DFT results

Task: estimate the r²SCAN result for FePt3 (Pmmm).
Answer: volume 14.7 A^3/atom
Measurements on FePt3 (Pm-3m) find a volume of 14.42 Å³/atom (diffraction).

Q: What does r²SCAN give for Eu$_2$RhSbO$_7$ (No. 74)?
A: The volume is 12.7 A^3/atom.

Q: What does r2SCAN+rVV10 give for Rb3Sc2USe6 (C2/m, monoclinic)?
A: The volume is 28.8 A^3/atom.

Q: What does r2SCAN+rVV10 give for CeAg2CuCl8 (P-1, triclinic)?
A: The volume is 24.0 A^3/atom.

Task: estimate the r²SCAN result for TiNb$_6$Rh$_2$ (No. 12).
Answer: volume 16.8 A^3/atom

Task: estimate the r²SCAN result for LiScPu2O8 (Cmmm, orthorhombic).
Answer: volume 12.6 A^3/atom

Q: What does r2SCAN+rVV10 give for Y2Ag3GeTe6 (C2/m)?
A: The volume is 27.7 A^3/atom.

Task: estimate the r2SCAN+U result for La$_2$CuRhO$_6$ (No. 2).
Answer: volume 12.4 A^3/atom

Task: estimate the r²SCAN result for stibiotantalite (TaSbO$_4$).
Answer: volume 13.6 A^3/atom
Experiment gives TaSbO4 (Pnna) a volume of 13.37 Å³/atom (diffraction).

Q: What does r2SCAN+rVV10 give for (NH$_4$)$_4$(CO$_3$)(HCO$_3$)$_2$·H$_2$O (No. 42)?
A: The volume is 7.7 A^3/atom.
As measured, it has a volume of 8.10 Å³/atom (diffraction).

Task: estimate the r²SCAN result for Nd2Co3Al9 (Cmcm).
Answer: volume 16.1 A^3/atom

Task: estimate the r2SCAN+rVV10 result for Cs$_3$K$_2$AuBi$_2$ (No. 166).
Answer: volume 41.8 A^3/atom

Q: What does r²SCAN give for Na$_2$CaBiF$_8$ (No. 47)?
A: The volume is 13.5 A^3/atom.

Task: estimate the r²SCAN result for Pt$_4$AgB (No. 15).
Answer: volume 14.6 A^3/atom

Task: estimate the r²SCAN result for YAg$_6$Al$_4$ (No. 187).
Answer: volume 18.1 A^3/atom

Q: What does r²SCAN give for In$_4$GaSn (No. 123)?
A: The volume is 25.2 A^3/atom.

Q: What does r²SCAN give for Hf$_2$PtAl$_3$ (No. 166)?
A: The volume is 16.8 A^3/atom.

Q: What does r²SCAN give for Y$_2$Ru$_3$Si (No. 166)?
A: The volume is 17.3 A^3/atom.

Task: estimate the r2SCAN+rVV10 result for KLi$_2$NpI$_6$ (No. 146).
Answer: volume 37.7 A^3/atom

Task: estimate the r²SCAN result for CrNiPt$_2$ (No. 123).
Answer: volume 13.7 A^3/atom

Q: What does r²SCAN give for Zr$_2$Ta$_2$Ru (No. 139)?
A: The volume is 18.6 A^3/atom.

Q: What does r²SCAN give for Ca$_2$Zn$_3$AlGe$_4$ (No. 115)?
A: The volume is 19.5 A^3/atom.

Q: What does r2SCAN+U give for Na2UF6 (P321, trigonal)?
A: The volume is 12.7 A^3/atom.
In the lab, Na2UF6 (P3) shows a volume of 13.01 Å³/atom (diffraction).

Task: estimate the r²SCAN result for Ba2MgIn (Imm2).
Answer: volume 38.9 A^3/atom